{"compound": "La4SnPbO10", "space_group": "P2/m", "method": "r²SCAN+rVV10", "calculated lowest direct bandgap [eV]": 1.757}
{"compound": "C10HgMn2O10", "space_group": "P-1, no. 2", "system": "at 1.5 GPa", "method": "r2SCAN", "calculated lowest direct bandgap [eV]": 3.178}
{"compound": "In3S4", "space_group": "Fd-3m, no. 227", "method": "r2SCAN", "lattice constant a [Å]": 11.05, "ρ_calc [g cm⁻³]": 4.651, "average distance from each atom to its closest neighbor [Å]": 2.588, "shortest In–neighbor distance in the first coordination shell [Å]": 2.554, "maximum first-shell bond length around indium [Å]": 2.674, "experiment": "a = 10.724 Å (diffraction)"}
{"compound": "Ru7Ag", "space_group": "Fmm2, no. 42", "method": "PBEsol+DMFT", "largest local d moment surviving at long times in the paramagnet [μ_B]": 0.166, "largest instantaneous d-electron local moment [μ_B]": 1.592, "quasiparticle mass renormalization": 1.218}
{"compound": "Zr3Se2", "space_group": "I4/mmm", "method": "GFN1-xTB (tight binding)", "remark": "doubtful: it relaxed to a cell whose proportions differ from the given one's by over 8%", "min. optical phonon freq. at Γ (imag. as negative) [cm⁻¹]": 56.47}
{"compound": "NbW3Ni4Ge4", "space_group": "Pm, no. 6", "system": "under biaxial strain of +0.75% in the (001) plane", "method": "SevenNet-l3i5 (machine-learned potential)", "strain energy per atom [meV per atom]": 0.955, "average of the two in-plane principal stresses (tension taken as positive) [GPa]": 1.457}
{"compound": "rock salt NpN", "method": "MS-PBEl", "heat of formation [eV/atom]": -0.79, "experiment": "formation enthalpy -305 kJ/mol (298.15 K, assessed value, from vaporisation data near 2000 K, vapour pressure measurements)"}
{"compound": "Lu2Br5", "space_group": "P21/m, no. 11", "system": "ε_[010] = -1.5%, uniaxial", "method": "rVV10", "volume [Å³ per atom]": 28.5}
{"compound": "Sr2WO4", "space_group": "I4/mmm, no. 139", "system": "under biaxial strain of +1% in the (100) plane", "method": "vdW-DF3-opt2", "average DOS within approximately ±0.2 eV of the Fermi level [states/eV per atom]": 0.325, "strain energy per atom [meV per atom]": 1.658, "average of the two in-plane principal stresses (tension taken as positive) [GPa]": 2.173}
{"compound": "Hg6TeS3Se2", "system": "2D sheet", "method": "r2SCAN", "average electron effective mass [m_e]": 0.24}
{"compound": "WMo2TaSe8", "space_group": "P3m1, no. 156", "method": "rVV10", "calculated band gap [eV]": 0.00}
{"compound": "β-O", "space_group": "R-3m, no. 166", "method": "OFR2", "largest atomic spin magnetic moment [μ_B]": 0.810}
{"compound": "PdV2AsTe", "space_group": "P21/m, no. 11", "method": "r2SCAN", "volume [Å³ per atom]": 18.3}
{"compound": "IrAl2", "space_group": "Fm-3m", "system": "+2% uniaxial strain along [111]", "method": "HSE06", "average DOS within approximately ±0.2 eV of the Fermi level [states/eV per atom]": 0.355, "mean Fermi speed [10⁵ m/s]": 10.11}
{"compound": "C3H8ClNO4", "space_group": "P21/c", "method": "r²SCAN+D3(BJ)-ATM", "remark": "doubtful", "harmonic average of the effective mass of holes over crystal directions [m_e]": 5.413}
{"compound": "Mo2Co", "space_group": "I4/mcm, no. 140", "system": "ε_[110] = -1.5%, uniaxial", "method": "HSEsol", "average DOS within approximately ±0.2 eV of the Fermi level [states/eV per atom]": 0.744}